Computed values

At the PBE0@PBE level, MgTaNbO6 (P-421m) shows a calculated E$_g$ of 5.1 eV.

At the HSE level, O$_9$Pb$_3$SnTi$_2$ (No. 35) shows a calculated E$_g$ of 3.4 eV.

At the PET-MAD-S 1.6 (machine-learned potential) level, Cd4SSeTe2 (Cm, No. 8) shows an E$_f$ of -0.7 eV/atom.

According to GGA-PBEsol, AlFeLa$_2$O$_6$ (No. 123) has an average DOS within approximately ±0.2 eV of the Fermi level of 0.257 states/eV per atom and a spin polarisation near the Fermi level of -57.52 %.

At the GGA-PBEsol level, MnO$_2$Zn (No. 156) (-3% biaxial strain in the (0001) plane) shows a cell length a of 3.191 Å, a unit cell dimension c of 5.502 Å, a theoretical density of 5.213 g/cm^3, a mean nearest-neighbour (NN) spacing of 1.972 Å, a shortest Mn nearest-neighbour distance of 2.000 Å and a longest Mn–neighbour distance in the first coordination sphere of 2.022 Å.

At the r²SCAN level, IrRu$_5$ (No. 187) (+0.8% uniaxial strain along [1-100]) (remark: doubtful: the k-mesh, or the interpolation on it, may be too coarse) shows an average DOS within approximately ±0.2 eV of the Fermi level of 0.769 states/eV per atom.

According to PET-OMat-S (machine-learned potential), AuCl$_6$K$_2$P (No. 225) has an elastic constant C$_{11}$ of 17.77 GPa, an elastic constant C$_{12}$ of 34.79 GPa and an elastic constant C$_{44}$ of 5.64 GPa.

At the PET-MAD-S 1.6 (machine-learned potential) level, Ge$_2$Si$_7$Sn (No. 160) shows a lowest optical phonon frequency at Γ (imaginary shown as negative) of 49.30 cm^-1.

According to PBE+U, TiO2 (Fd-3m) (-1.2% biaxial strain in the (001) plane) has a CBM effective mass of 1.14 m₀. Measurements on unstrained TiO2 (anatase, I41/amd) find an electron mass of 1 m_e (single crystal).

According to GGA-PBEsol, PdZr (No. 221) (on the lattice of TiPd) has a calculated E$_g$ of 0.0 eV.

At the PBE+D3(BJ) level, MoS$_4$W (No. 160) (-1.5% uniaxial strain along [1-100]) shows an average transverse strain of 0.323 %.

At the AM05 level, K$_3$O$_4$V (No. 121) (at 4 GPa) shows a cell volume per atom of 18 Å³/atom. Measurements on K3O4V (I-42m) at ambient pressure find a volume of 17.82 Å³/atom (diffraction).

According to GGA-PBE, MgO$_3$Si (No. 161) (+2.4% biaxial strain in the (0001) plane) has a cell length a of 4.994 Å, a unit cell dimension c of 12.41 Å, a theoretical density of 3.730 g/cm^3, a mean nearest-neighbour (NN) spacing of 1.844 Å, a shortest O nearest-neighbour distance of 1.789 Å and a longest O–neighbour distance in the first coordination sphere of 2.174 Å. Experimentally, unstrained MgO3Si (phase not stated) has a density of 3.192 g/cm³ (298 K).

At the GGA-PBEsol level, Al$_2$MgO$_6$Ti (No. 148) shows a cell volume per atom of 10 Å³/atom.

According to GGA-PBEsol, Cd$_2$S$_3$SeZn$_2$ (No. 156) (+1.5% biaxial strain in the (0001) plane) (remark: without LO-TO splitting) has a highest phonon wavenumber at q = 0 (without LO–TO splitting) of 326 cm^-1.

At the GGA-PBEsol level, alpha-cristobalite GeO$_2$ shows an elastic constant C$_{33}$ of 39.68 GPa, an elastic constant C$_{44}$ of 43.51 GPa, a Poisson's ratio (Voigt–Reuss–Hill average) of 0.071, a longitudinal wave velocity of the polycrystalline aggregate of 3.635 km/s, an isotropic aggregate V$_S$ of 2.470 km/s and a Debye temperature from elastic constants of 326.2 K. In experiments on GeO2 (amorphous), the Debye temperature is 309 K (low-temperature limit). In experiments on GeO2 (amorphous, vitreous), the Poisson's ratio is 0.197 (298 K). In experiments on GeO2 (rutile, P42/mnm), the longitudinal speed of sound is 8.56 km/s (293 K, Hill average of single-crystal elastic constants, ultrasonic pulse) and the transverse speed of sound is 4.902 km/s (293 K, Hill average of single-crystal elastic constants, ultrasonic pulse).